DFT results

formula	space group	case	experiment	theory	V/N [Å³/atom]
W3Mo5N8	P-3m1	at 6 GPa	-	vdW-DF-C09	9.8
ReO3-type tungsten(VI) oxide	-	(001)-plane biaxial strain: +0.75%	unstrained WO3 (P21/c): volume = 13.22 Å³/atom (diffraction)	BLYP	14.7
Ga2TeSe	P-6m2	-	-	PBE+D3(BJ)	27.3
In2SeS	P-6m2	-	-	revPBE+D3(BJ)	27.0
rhombohedral Al4C3	R-3m	+3% biaxial strain in the (0001) plane	unstrained Al4C3 (R-3m): volume = 11.42 Å³/atom (diffraction)	r2SCAN	12.0
Ba3Zr2O7	I4/mmm	-	-	PBEsol	15.9
Cd3Hg3S3TeSe2	P31m	-	-	PBEsol	27.8
CdZn4SSe4	Imm2	-	-	r2SCAN	23.2